First-principles data

1. CrOBr, sheet, on the lattice of CrOCl: DFT (PBEsol) (remark: without LO-TO splitting) highest-frequency Γ mode without LO–TO splitting 607 cm⁻¹
2. Hg4CrGaO7 [P63/mmc]: PBE+U atomic volume 14.8 Å^3/atom
3. BaSrTi2O6 [P4/mmm], +1.2% biaxial strain in the (100) plane: DFT (PBEsol) lowest Γ-point phonon frequency excluding acoustic modes (imaginary reported as negative) -192.6 cm⁻¹, mean clamped-ion dielectric constant 6.590, static refractive index n(0) averaged over directions 2.567 [experiment: Ba0.5Sr0.5TiO3 (alloy, Pm-3m): electronic permittivity 5.37 (298 K, square of refractive index, film deposited at 0% OMR, refractive index squared), refractive index 1.97 (film, at 800 nm)]
4. niobium disulfide [R-3m]: GFN1-xTB (tight binding) (remark: without LO-TO splitting) highest-frequency Γ mode without LO–TO splitting 357 cm⁻¹ [experiment: NbS2 (3-layer polytype, R3m): highest zone-centre phonon 450 cm⁻¹ (Raman spectroscopy)]
5. TiOCl, sheet: BLYP computed E$_{g}$ 0.00 eV
6. MgSnZn$_{2}$O$_{4}$ [P-42m]: SevenNet-0 (machine-learned potential) heat of formation -1.55 eV per atom
7. ordered WS$_{1.5}$Se$_{0.5}$, freestanding sheet: hybrid DFT (HSE06) (remark: doubtful) electron affinity 3.25 eV
8. ScRuFe$_{2}$O$_{6}$ [R3]: DFT (PBE) net magnetic moment μ 0.10 μB per atom
9. β-silicon nitride [P6$_{3}$/m], ε$_{biax}$ = +2.4% in the (0001) plane: DFT (PBEsol) computed E$_{g}$ 4.07 eV [experiment: unstrained Si3N4 (amorphous): band gap 5.0 eV (approximate value)]
10. L12 NbZn$_{3}$ [Pm-3m]: DFT (r2SCAN) atomic volume 14.9 Å^3/atom [experiment: volume 15.22 Å³/atom (diffraction)]
11. Al$_{8}$C$_{3}$N$_{4}$ [R-3m], under 5 GPa pressure: DFT (PBE) computed E$_{g}$ 0.00 eV
12. tungsten triselenide [P4/ncc]: DFT (PBEsol) atomic volume 28.5 Å^3/atom